Simulation summary

When MgAl3SiP5 in C2221 (temperature: 300) is calculated with r2SCAN+rVV10, the r2SCAN-BTE phonon thermal conductivity at 300 K, maximised over all directions is 42.65 W/mK, the isotopically pure average lattice thermal conductivity at 300 K (r2SCAN, BTE) is 39.97 W/mK, the four-phonon scattering rate of heat-carrying phonons normalized to their total rate at 300 K (Boltzmann equation, r2SCAN functional) is 7.5 %, the phonon mean-free-path at a normalised accumulated thermal conductivity of 0.5 at 300 K (Peierls–Boltzmann equation, r²SCAN) is 250.1 nm, the lattice contribution to the thermal conductivity along a at 300 K (Boltzmann transport, r2SCAN functional) is 33.42 W/mK and the κL along b at 300 K (r2SCAN, phonon BTE) is 42.20 W/mK.
When DyYO2S in P3m1 (temperature: 300) is calculated with r2SCAN, the r2SCAN-BTE phonon thermal conductivity at 300 K, maximised over all directions is 16.08 W/mK, the isotopically pure average lattice thermal conductivity at 300 K (r2SCAN, BTE) is 14.30 W/mK, the four-phonon scattering rate of heat-carrying phonons normalized to their total rate at 300 K (Boltzmann equation, r2SCAN functional) is 4.0 %, the phonon mean-free-path at a normalised accumulated thermal conductivity of 0.5 at 300 K (Peierls–Boltzmann equation, r²SCAN) is 70.2 nm, the lattice contribution to the thermal conductivity along a at 300 K (Boltzmann transport, r2SCAN functional) is 16.08 W/mK and the κL along b at 300 K (r2SCAN, phonon BTE) is 16.08 W/mK.
When Ba3Sr2Co2N4 in P21/c (temperature: 300) is calculated with r2SCAN (remark: without scattering by spins), the r2SCAN-BTE phonon thermal conductivity at 300 K, maximised over all directions is 0.94 W/mK, the isotopically pure average lattice thermal conductivity at 300 K (r2SCAN, BTE) is 0.81 W/mK, the lattice contribution to the thermal conductivity along a at 300 K (Boltzmann transport, r2SCAN functional) is 0.78 W/mK, the κL along b at 300 K (r2SCAN, phonon BTE) is 0.71 W/mK and the lattice contribution to the c-axis thermal conductivity at 300 K from Boltzmann transport theory at the r2SCAN level is 0.94 W/mK.
We ran r2SCAN+rVV10 on Be3Al9C3N7 in R3m (temperature: 300) and found that its r2SCAN-BTE phonon thermal conductivity at 300 K, maximised over all directions is 65.32 W/mK, its isotopically pure average lattice thermal conductivity at 300 K (r2SCAN, BTE) is 57.15 W/mK, its four-phonon scattering rate of heat-carrying phonons normalized to their total rate at 300 K (Boltzmann equation, r2SCAN functional) is 4.1 %, its phonon mean-free-path at a normalised accumulated thermal conductivity of 0.5 at 300 K (Peierls–Boltzmann equation, r²SCAN) is 85.0 nm, its lattice contribution to the thermal conductivity along a at 300 K (Boltzmann transport, r2SCAN functional) is 65.32 W/mK and its κL along b at 300 K (r2SCAN, phonon BTE) is 65.32 W/mK.
We ran r2SCAN+rVV10 on Al2Si4O10(O2) in P-1 and found that its r2SCAN-BTE phonon thermal conductivity at 300 K, maximised over all directions is 30.81 W/mK.
When KHg2AlTe4 in P3121 (temperature: 300) is calculated with r2SCAN, the r2SCAN-BTE phonon thermal conductivity at 300 K, maximised over all directions is 0.32 W/mK, the isotopically pure average lattice thermal conductivity at 300 K (r2SCAN, BTE) is 0.27 W/mK, the four-phonon scattering rate of heat-carrying phonons normalized to their total rate at 300 K (Boltzmann equation, r2SCAN functional) is 18.0 %, the phonon mean-free-path at a normalised accumulated thermal conductivity of 0.5 at 300 K (Peierls–Boltzmann equation, r²SCAN) is 14.9 nm, the lattice contribution to the thermal conductivity along a at 300 K (Boltzmann transport, r2SCAN functional) is 0.32 W/mK and the κL along b at 300 K (r2SCAN, phonon BTE) is 0.32 W/mK.
When SrMg5P4 in P-3m1 is calculated with r2SCAN, the r2SCAN-BTE phonon thermal conductivity at 300 K, maximised over all directions is 2.44 W/mK.
When CaTaNbO4 in Pma2 (temperature: 300) is calculated with r2SCAN, the r2SCAN-BTE phonon thermal conductivity at 300 K, maximised over all directions is 33.63 W/mK, the isotopically pure average lattice thermal conductivity at 300 K (r2SCAN, BTE) is 24.55 W/mK, the four-phonon scattering rate of heat-carrying phonons normalized to their total rate at 300 K (Boltzmann equation, r2SCAN functional) is 2.7 %, the phonon mean-free-path at a normalised accumulated thermal conductivity of 0.5 at 300 K (Peierls–Boltzmann equation, r²SCAN) is 75.0 nm, the lattice contribution to the thermal conductivity along a at 300 K (Boltzmann transport, r2SCAN functional) is 30.91 W/mK and the κL along b at 300 K (r2SCAN, phonon BTE) is 7.56 W/mK.
When BeWO4 in I41/amd (temperature: 300) is calculated with r2SCAN, the r2SCAN-BTE phonon thermal conductivity at 300 K, maximised over all directions is 23.97 W/mK, the isotopically pure average lattice thermal conductivity at 300 K (r2SCAN, BTE) is 22.82 W/mK, the four-phonon scattering rate of heat-carrying phonons normalized to their total rate at 300 K (Boltzmann equation, r2SCAN functional) is 2.5 %, the phonon mean-free-path at a normalised accumulated thermal conductivity of 0.5 at 300 K (Peierls–Boltzmann equation, r²SCAN) is 88.6 nm, the lattice contribution to the thermal conductivity along a at 300 K (Boltzmann transport, r2SCAN functional) is 23.97 W/mK and the κL along b at 300 K (r2SCAN, phonon BTE) is 23.97 W/mK.
When AlAsO4 in Cmmm (temperature: 300) is calculated with r2SCAN, the r2SCAN-BTE phonon thermal conductivity at 300 K, maximised over all directions is 69.16 W/mK, the isotopically pure average lattice thermal conductivity at 300 K (r2SCAN, BTE) is 49.06 W/mK, the four-phonon scattering rate of heat-carrying phonons normalized to their total rate at 300 K (Boltzmann equation, r2SCAN functional) is 3.3 %, the phonon mean-free-path at a normalised accumulated thermal conductivity of 0.5 at 300 K (Peierls–Boltzmann equation, r²SCAN) is 67.4 nm, the lattice contribution to the thermal conductivity along a at 300 K (Boltzmann transport, r2SCAN functional) is 25.65 W/mK and the κL along b at 300 K (r2SCAN, phonon BTE) is 52.09 W/mK.
When HgCd2ZnSe4 in I-42m is calculated with r2SCAN+rVV10, the r2SCAN-BTE phonon thermal conductivity at 300 K, maximised over all directions is 1.45 W/mK.
When BeGe2Si3As2 in P-4m2 (temperature: 300) is calculated with r2SCAN, the r2SCAN-BTE phonon thermal conductivity at 300 K, maximised over all directions is 100.75 W/mK, the isotopically pure average lattice thermal conductivity at 300 K (r2SCAN, BTE) is 110.38 W/mK, the four-phonon scattering rate of heat-carrying phonons normalized to their total rate at 300 K (Boltzmann equation, r2SCAN functional) is 9.0 %, the phonon mean-free-path at a normalised accumulated thermal conductivity of 0.5 at 300 K (Peierls–Boltzmann equation, r²SCAN) is 329.9 nm, the lattice contribution to the thermal conductivity along a at 300 K (Boltzmann transport, r2SCAN functional) is 100.75 W/mK and the κL along b at 300 K (r2SCAN, phonon BTE) is 100.75 W/mK.
When cubic YOF in F-43m (temperature: 300, grain: 20) is calculated with r2SCAN, the r2SCAN-BTE phonon thermal conductivity at 300 K, maximised over all directions is 13.74 W/mK, the isotopically pure average lattice thermal conductivity at 300 K (r2SCAN, BTE) is 13.74 W/mK, the four-phonon scattering rate of heat-carrying phonons normalized to their total rate at 300 K (Boltzmann equation, r2SCAN functional) is 5.0 %, the phonon mean-free-path at a normalised accumulated thermal conductivity of 0.5 at 300 K (Peierls–Boltzmann equation, r²SCAN) is 21.9 nm, the lattice contribution to the thermal conductivity along a at 300 K (Boltzmann transport, r2SCAN functional) is 13.74 W/mK and the κL along b at 300 K (r2SCAN, phonon BTE) is 13.74 W/mK.
When As2Te2Se in P21/c (temperature: 300) is calculated with r2SCAN+rVV10, the r2SCAN-BTE phonon thermal conductivity at 300 K, maximised over all directions is 1.77 W/mK, the isotopically pure average lattice thermal conductivity at 300 K (r2SCAN, BTE) is 1.07 W/mK, the four-phonon scattering rate of heat-carrying phonons normalized to their total rate at 300 K (Boltzmann equation, r2SCAN functional) is 8.5 %, the phonon mean-free-path at a normalised accumulated thermal conductivity of 0.5 at 300 K (Peierls–Boltzmann equation, r²SCAN) is 15.3 nm, the lattice contribution to the thermal conductivity along a at 300 K (Boltzmann transport, r2SCAN functional) is 1.71 W/mK and the κL along b at 300 K (r2SCAN, phonon BTE) is 0.38 W/mK.
When MgZnSe2 in R3m (temperature: 300) is calculated with r2SCAN+rVV10, the r2SCAN-BTE phonon thermal conductivity at 300 K, maximised over all directions is 14.29 W/mK, the isotopically pure average lattice thermal conductivity at 300 K (r2SCAN, BTE) is 14.54 W/mK, the four-phonon scattering rate of heat-carrying phonons normalized to their total rate at 300 K (Boltzmann equation, r2SCAN functional) is 17.3 %, the phonon mean-free-path at a normalised accumulated thermal conductivity of 0.5 at 300 K (Peierls–Boltzmann equation, r²SCAN) is 72.8 nm, the lattice contribution to the thermal conductivity along a at 300 K (Boltzmann transport, r2SCAN functional) is 14.29 W/mK and the κL along b at 300 K (r2SCAN, phonon BTE) is 14.29 W/mK.
When Sm3O3(AsO4) in P21/c (temperature: 300) is calculated with r2SCAN, the r2SCAN-BTE phonon thermal conductivity at 300 K, maximised over all directions is 3.46 W/mK, the isotopically pure average lattice thermal conductivity at 300 K (r2SCAN, BTE) is 2.89 W/mK, the four-phonon scattering rate of heat-carrying phonons normalized to their total rate at 300 K (Boltzmann equation, r2SCAN functional) is 5.3 %, the phonon mean-free-path at a normalised accumulated thermal conductivity of 0.5 at 300 K (Peierls–Boltzmann equation, r²SCAN) is 28.0 nm, the lattice contribution to the thermal conductivity along a at 300 K (Boltzmann transport, r2SCAN functional) is 2.63 W/mK and the κL along b at 300 K (r2SCAN, phonon BTE) is 2.54 W/mK.
When CaOs2O6 in P42/mnm (temperature: 300, grain: 50) is calculated with r2SCAN (remark: without scattering by spins), the r2SCAN-BTE phonon thermal conductivity at 300 K, maximised over all directions is 19.11 W/mK, the isotopically pure average lattice thermal conductivity at 300 K (r2SCAN, BTE) is 19.27 W/mK, the lattice contribution to the thermal conductivity along a at 300 K (Boltzmann transport, r2SCAN functional) is 19.11 W/mK, the κL along b at 300 K (r2SCAN, phonon BTE) is 19.11 W/mK and the lattice contribution to the c-axis thermal conductivity at 300 K from Boltzmann transport theory at the r2SCAN level is 19.06 W/mK.
When MgZr4N6 in C2/m (temperature: 300) is calculated with r2SCAN, the r2SCAN-BTE phonon thermal conductivity at 300 K, maximised over all directions is 13.83 W/mK, the isotopically pure average lattice thermal conductivity at 300 K (r2SCAN, BTE) is 9.68 W/mK, the four-phonon scattering rate of heat-carrying phonons normalized to their total rate at 300 K (Boltzmann equation, r2SCAN functional) is 7.2 %, the phonon mean-free-path at a normalised accumulated thermal conductivity of 0.5 at 300 K (Peierls–Boltzmann equation, r²SCAN) is 52.8 nm, the lattice contribution to the thermal conductivity along a at 300 K (Boltzmann transport, r2SCAN functional) is 7.42 W/mK and the κL along b at 300 K (r2SCAN, phonon BTE) is 13.83 W/mK.
We ran r2SCAN on ScAlO3 in R3m (temperature: 300, grain: 1) and found that its r2SCAN-BTE phonon thermal conductivity at 300 K, maximised over all directions is 22.46 W/mK, its isotopically pure average lattice thermal conductivity at 300 K (r2SCAN, BTE) is 21.16 W/mK, its four-phonon scattering rate of heat-carrying phonons normalized to their total rate at 300 K (Boltzmann equation, r2SCAN functional) is 5.0 %, its phonon mean-free-path at a normalised accumulated thermal conductivity of 0.5 at 300 K (Peierls–Boltzmann equation, r²SCAN) is 55.4 nm, its lattice contribution to the thermal conductivity along a at 300 K (Boltzmann transport, r2SCAN functional) is 22.46 W/mK and its κL along b at 300 K (r2SCAN, phonon BTE) is 22.46 W/mK.
When K6Mg3As4S12 in I-43d (temperature: 300) is calculated with r2SCAN, the r2SCAN-BTE phonon thermal conductivity at 300 K, maximised over all directions is 0.37 W/mK, the isotopically pure average lattice thermal conductivity at 300 K (r2SCAN, BTE) is 0.37 W/mK, the four-phonon scattering rate of heat-carrying phonons normalized to their total rate at 300 K (Boltzmann equation, r2SCAN functional) is 18.9 %, the phonon mean-free-path at a normalised accumulated thermal conductivity of 0.5 at 300 K (Peierls–Boltzmann equation, r²SCAN) is 10.2 nm, the lattice contribution to the thermal conductivity along a at 300 K (Boltzmann transport, r2SCAN functional) is 0.37 W/mK and the κL along b at 300 K (r2SCAN, phonon BTE) is 0.37 W/mK.
We ran r2SCAN on Na2AuP in C2/c and found that its r2SCAN-BTE phonon thermal conductivity at 300 K, maximised over all directions is 2.69 W/mK.
We ran r2SCAN on ErLuH2O2 in P-4m2 (temperature: 300, grain: 20) and found that its r2SCAN-BTE phonon thermal conductivity at 300 K, maximised over all directions is 31.05 W/mK, its isotopically pure average lattice thermal conductivity at 300 K (r2SCAN, BTE) is 30.91 W/mK, its four-phonon scattering rate of heat-carrying phonons normalized to their total rate at 300 K (Boltzmann equation, r2SCAN functional) is 7.0 %, its phonon mean-free-path at a normalised accumulated thermal conductivity of 0.5 at 300 K (Peierls–Boltzmann equation, r²SCAN) is 87.6 nm, its lattice contribution to the thermal conductivity along a at 300 K (Boltzmann transport, r2SCAN functional) is 31.05 W/mK and its κL along b at 300 K (r2SCAN, phonon BTE) is 31.05 W/mK.
When ZnBeTe2 in I-42d (temperature: 300) is calculated with r2SCAN+rVV10, the r2SCAN-BTE phonon thermal conductivity at 300 K, maximised over all directions is 17.22 W/mK, the isotopically pure average lattice thermal conductivity at 300 K (r2SCAN, BTE) is 17.78 W/mK, the four-phonon scattering rate of heat-carrying phonons normalized to their total rate at 300 K (Boltzmann equation, r2SCAN functional) is 10.0 %, the phonon mean-free-path at a normalised accumulated thermal conductivity of 0.5 at 300 K (Peierls–Boltzmann equation, r²SCAN) is 201.7 nm, the lattice contribution to the thermal conductivity along a at 300 K (Boltzmann transport, r2SCAN functional) is 17.22 W/mK and the κL along b at 300 K (r2SCAN, phonon BTE) is 17.22 W/mK.
We ran r2SCAN on Ru2ZrGe in Fm-3m (temperature: 300) and found that its r2SCAN-BTE phonon thermal conductivity at 300 K, maximised over all directions is 18.56 W/mK, its isotopically pure average lattice thermal conductivity at 300 K (r2SCAN, BTE) is 23.17 W/mK, its four-phonon scattering rate of heat-carrying phonons normalized to their total rate at 300 K (Boltzmann equation, r2SCAN functional) is 11.7 %, its phonon mean-free-path at a normalised accumulated thermal conductivity of 0.5 at 300 K (Peierls–Boltzmann equation, r²SCAN) is 24.1 nm, its lattice contribution to the thermal conductivity along a at 300 K (Boltzmann transport, r2SCAN functional) is 18.56 W/mK and its κL along b at 300 K (r2SCAN, phonon BTE) is 18.56 W/mK.
We ran r2SCAN on Cu2BeGeS4 in I-42m and found that its r2SCAN-BTE phonon thermal conductivity at 300 K, maximised over all directions is 9.48 W/mK.
When Zn3Si2O7 in P21 (temperature: 300) is calculated with r2SCAN, the r2SCAN-BTE phonon thermal conductivity at 300 K, maximised over all directions is 9.46 W/mK, the isotopically pure average lattice thermal conductivity at 300 K (r2SCAN, BTE) is 8.00 W/mK, the four-phonon scattering rate of heat-carrying phonons normalized to their total rate at 300 K (Boltzmann equation, r2SCAN functional) is 9.0 %, the phonon mean-free-path at a normalised accumulated thermal conductivity of 0.5 at 300 K (Peierls–Boltzmann equation, r²SCAN) is 115.7 nm, the lattice contribution to the thermal conductivity along a at 300 K (Boltzmann transport, r2SCAN functional) is 8.51 W/mK and the κL along b at 300 K (r2SCAN, phonon BTE) is 9.46 W/mK.
We ran r2SCAN on CoBO3 in P6322 and found that its r2SCAN-BTE phonon thermal conductivity at 300 K, maximised over all directions is 49.32 W/mK.
When Sr2HgGe in Fm-3m (temperature: 300) is calculated with r2SCAN, the r2SCAN-BTE phonon thermal conductivity at 300 K, maximised over all directions is 0.94 W/mK, the isotopically pure average lattice thermal conductivity at 300 K (r2SCAN, BTE) is 0.94 W/mK, the Γ_4ph/Γ_total of heat-carrying phonons (r2SCAN, 300 K) is 12 %, the phonon mean-free-path at a normalised accumulated thermal conductivity of 0.5 at 300 K (Peierls–Boltzmann equation, r²SCAN) is 3.7 nm, the lattice contribution to the thermal conductivity along a at 300 K (Boltzmann transport, r2SCAN functional) is 0.94 W/mK and the κL along b at 300 K (r2SCAN, phonon BTE) is 0.94 W/mK.
We ran r2SCAN on Mg4ZrN4 in Cmcm (temperature: 300) and found that its r2SCAN-BTE phonon thermal conductivity at 300 K, maximised over all directions is 21.98 W/mK, its isotopically pure average lattice thermal conductivity at 300 K (r2SCAN, BTE) is 19.65 W/mK, its Γ_4ph/Γ_total of heat-carrying phonons (r2SCAN, 300 K) is 2 %, its phonon mean-free-path at a normalised accumulated thermal conductivity of 0.5 at 300 K (Peierls–Boltzmann equation, r²SCAN) is 92.1 nm, its lattice contribution to the thermal conductivity along a at 300 K (Boltzmann transport, r2SCAN functional) is 18.83 W/mK and its κL along b at 300 K (r2SCAN, phonon BTE) is 16.35 W/mK.
When W3MoTe8 in P63/mmc (temperature: 300) is calculated with r2SCAN+rVV10, the r2SCAN-BTE phonon thermal conductivity at 300 K, maximised over all directions is 20.90 W/mK, the isotopically pure average lattice thermal conductivity at 300 K (r2SCAN, BTE) is 15.13 W/mK, the four-phonon scattering rate of heat-carrying phonons normalized to their total rate at 300 K (Boltzmann equation, r2SCAN functional) is 4.0 %, the phonon mean-free-path at a normalised accumulated thermal conductivity of 0.5 at 300 K (Peierls–Boltzmann equation, r²SCAN) is 151.4 nm, the lattice contribution to the thermal conductivity along a at 300 K (Boltzmann transport, r2SCAN functional) is 20.90 W/mK and the κL along b at 300 K (r2SCAN, phonon BTE) is 20.90 W/mK.
When diaspore (AlO(OH)) in Pnma (temperature: 300) is calculated with r2SCAN, the r2SCAN-BTE phonon thermal conductivity at 300 K, maximised over all directions is 44.03 W/mK, the isotopically pure average lattice thermal conductivity at 300 K (r2SCAN, BTE) is 29.05 W/mK, the four-phonon scattering rate of heat-carrying phonons normalized to their total rate at 300 K (Boltzmann equation, r2SCAN functional) is 5.0 %, the phonon mean-free-path at a normalised accumulated thermal conductivity of 0.5 at 300 K (Peierls–Boltzmann equation, r²SCAN) is 28.2 nm, the lattice contribution to the thermal conductivity along a at 300 K (Boltzmann transport, r2SCAN functional) is 21.58 W/mK and the κL along b at 300 K (r2SCAN, phonon BTE) is 21.30 W/mK. When AlO(OH) (Pmn21) is measured, the thermal conductivity is 10.9 W/(m K) (polycrystal, 295 K, time-domain thermoreflectance).
We ran r2SCAN on Cs4NiPdSbP3 in Imm2 and found that its r2SCAN-BTE phonon thermal conductivity at 300 K, maximised over all directions is 0.34 W/mK.